Calculated properties

compound, space group, measured, theory, result
gallium(III) arsenate, "Cmcm, no. 63", "GaAsO4 (hexagonal, P3121): density = 4.2 g/cm³", HSE06, calculated least direct gap 4.17 eV; density 5.12 g/cm³
Br2 Cl2 Ge1 Rb2, "I4/mmm, no. 139", -, HSE06, calculated least direct gap 1.58 eV
I5 Li1 Zn1, "C2, no. 5", -, HSE06, calculated least direct gap 2.12 eV
sulfur diiodide, "P42nm, no. 102", -, HSE06, calculated least direct gap 1.61 eV
Rb2 Sn2 Te3, "I213, no. 199", -, PBE, calculated least direct gap 0.96 eV
NaInSe2, I-42d, -, HSE06, calculated least direct gap 2.35 eV
eitelite Na2Mg(CO3)2, -, -, r2SCAN, calculated least direct gap 5.37 eV
Hg2 K1 O4 Sc1, "C2/m, no. 12", -, HSE06, calculated least direct gap 3.49 eV
SrTlAs, Pnma, -, HSE06, calculated least direct gap 0.80 eV
Br6 Cs4 Mg1, "R-3c, no. 167", -, r2SCAN, calculated least direct gap 4.62 eV
antifluorite dipotassium monosulfide, -, density = 1.805 g/cm³ (C1 (antifluorite)), HSE06, calculated least direct gap 3.48 eV; density 1.80 g/cm³; energy above competing phases -189 meV/atom
AuCl, P42/ncm, -, HSE06, calculated least direct gap 2.82 eV
Cd2 La1 O6 Sb1, "R3, no. 146", -, HSE06, calculated least direct gap 3.43 eV; density 7.03 g/cm³
Cs1 K2 O4 Rb1, "P-3m1, no. 164", -, HSE06, calculated least direct gap 3.47 eV
Cl2 Ge2 Te1, "P-3m1, no. 164", -, HSE06, calculated least direct gap 2.29 eV
Ba3 Br2 Ca1 P2, "Cm, no. 8", -, r2SCAN+rVV10, calculated least direct gap 1.50 eV
Mn1 Te2 V1, "P-3m1, no. 164", -, HSE06, calculated least direct gap 1.64 eV
zinc orthoperiodate, "R-3, no. 148", -, HSE06, calculated least direct gap 2.65 eV
Li2MgSi, F-43m, -, HSE06, calculated least direct gap 2.58 eV
As1 Os1 P1, "Pmn21, no. 31", -, HSE06, calculated least direct gap 1.75 eV
Na2BeSiTe4, I-42m, -, r2SCAN+rVV10, calculated least direct gap 0.96 eV
SnS, I41/amd, "SnS (alpha-SnS, orthorhombic Pnma): smallest direct gap = 1.39 eV (single crystal, 27 K, spectroscopic ellipsometry)", HSE06, calculated least direct gap 1.46 eV
Mg4ScO4N, I4/mmm, -, r2SCAN, calculated least direct gap 1.31 eV
AgAlGeSe4, I-4, -, HSE06, calculated least direct gap 1.52 eV
boron monosulfide, "P42/m, no. 84", -, HSE06, calculated least direct gap 3.05 eV
As4 Cu1 Ge1 In1 Si1, "I-4, no. 82", -, HSE06, calculated least direct gap 0.94 eV
S2 Tl1 Y1, "R-3m, no. 166", -, HSE06, calculated least direct gap 3.25 eV
thallium bismuth diselenide, "P3m1, no. 156", -, HSE06, calculated least direct gap 0.56 eV
Bi3 F16 Li2 Tl1, "P2, no. 3", -, r2SCAN, calculated least direct gap 2.15 eV
K1 Li1 Mg1 S2, "I-4m2, no. 119", -, r2SCAN+rVV10, calculated least direct gap 4.07 eV
Ag1 La1 Te2, "P-421m, no. 113", -, HSE06, calculated least direct gap 1.66 eV
ZnThTeO6, Pna21, -, HSE06, calculated least direct gap 4.49 eV; density 7.66 g/cm³; energy above competing phases 23 meV/atom